Task: estimate the r2SCAN result for Cr3VAl4 (P4/mmm).
Answer: volume 14 Å³ per atom

Q: What does HSE06 give for La6Bi3PTe2 (C2/m)?
A: The volume is 34 Å³ per atom.

Q: What does PBEsol give for SbGa3P2As2 (Cm)?
A: The volume is 22 Å³ per atom.

Q: What does PET-MAD-S 1.6+D3(BJ) (machine-learned potential) give for Hf2Pt2S3Se5 (P3m1) (-1% uniaxial strain along [1-100])?
A: The volume is 22 Å³ per atom.

Task: estimate the r2SCAN result for LuScNb2Si2 (P4mm).
Answer: volume 19 Å³ per atom

Task: estimate the PBEsol result for ordered Hf0.25Ti0.75O2 (C222).
Answer: volume 12 Å³ per atom

Q: What does r2SCAN give for SrMg5P4 (P-3m1)?
A: The volume is 21 Å³ per atom.

Q: What does r2SCAN give for Ca2Au4Zn3Ga (P-4m2) (uniaxial [110] strain of -1.5%)?
A: The volume is 20 Å³ per atom.

Q: What does r2SCAN give for HfTa2SiC4 (R3m)?
A: The volume is 11 Å³ per atom.

Q: What does PET-OMAD-S (machine-learned potential) give for HfW2Si2C5 (R3m)?
A: The volume is 12 Å³ per atom.

Task: estimate the r2SCAN result for TaMo6Cr (Cm).
Answer: volume 15 Å³ per atom

Task: estimate the MACE-MPA-0 (machine-learned potential) result for SrPbOSe2 (Pnma).
Answer: volume 26 Å³ per atom

Task: estimate the PET-OMat-S+D3(BJ) (machine-learned potential) result for C14H4S12 (P-1) (at 2 GPa).
Answer: volume 13 Å³ per atom
When C14H4S12 (P-1) at ambient pressure is measured, the volume is 15.67 Å³/atom (292 K, diffraction).

Q: What does mBEEF give for CsKLaBiS4 (P2/m)?
A: The volume is 31 Å³ per atom.

Task: estimate the BEEF-vdW result for ordered Zn0.25Hg0.75Te (P-43m).
Answer: volume 36 Å³ per atom

Task: estimate the SevenNet-0 (machine-learned potential) result for Sr2CuH6 (P-3m1).
Answer: volume 12 Å³ per atom

Q: What does r2SCAN give for wurtzite CdTe (P63mc) (+0.8% biaxial strain in the (10-10) plane)?
A: The volume is 36 Å³ per atom.
Experimentally, unstrained CdTe (F-43m) has a volume of 34.01 Å³/atom (diffraction).

Task: estimate the r2SCAN result for LaGaAsBi (C2221) (under 1.5 GPa).
Answer: volume 26 Å³ per atom

Q: What does PBEsol give for Cu2HgSnTe4 (I-42m) (+3% biaxial strain in the (100) plane)?
A: The volume is 30 Å³ per atom.

Task: estimate the r2SCAN result for Pt2CoNiAl6 (Pm).
Answer: volume 15 Å³ per atom

Q: What does AM05 give for NaYSSe (R3m)?
A: The volume is 24 Å³ per atom.

Q: What does PET-OMAD-S (machine-learned potential) give for In4SiO8 (C2/m) (under 4 GPa)?
A: The volume is 12 Å³ per atom.

Task: estimate the r2SCAN result for La2FeIr4Ge3 (P-4m2) (remark: not the ground state).
Answer: volume 18 Å³ per atom

Task: estimate the PBEsol result for wurtz-stannite Cu2FeSiS4 (spin-parallel state).
Answer: volume 17 Å³ per atom

Task: estimate the PBEsol result for UPtAs2 (P4/nmm).
Answer: volume 18 Å³ per atom

Q: What does PBEsol give for Zr2Pd2InP (I-42d) (+0.75% biaxial strain in the (100) plane)?
A: The volume is 19 Å³ per atom.

Task: estimate the rev-vdW-DF2 result for 6R-TaS2 ((0001)-plane biaxial strain: -3%).
Answer: volume 18 Å³ per atom
In experiments on unstrained TaS2 (Fmm2), the volume is 35.06 Å³/atom (diffraction).

Q: What does HSE06 give for Mg4Hg2STe5 (P3m1)?
A: The volume is 26 Å³ per atom.

Task: estimate the HSE06 result for Hf3Zr3GeSi2 (P-62m) (+1.5% biaxial strain in the (11-20) plane).
Answer: volume 20 Å³ per atom

Q: What does PBEsol give for ScBiS3 (R3c) ((0001)-plane biaxial strain: -2%)?
A: The volume is 23 Å³ per atom.

Task: estimate the CHGNet 0.3.0 (machine-learned potential) result for FeGaO4 (I41md) ((001)-plane biaxial strain: +1.6%).
Answer: volume 11 Å³ per atom

Task: estimate the MACE-MPA-0 (machine-learned potential) result for Pb2FeTaO6 (Pmm2) (uniaxial [001] strain of +1%) (remark: not the ground state).
Answer: volume 14 Å³ per atom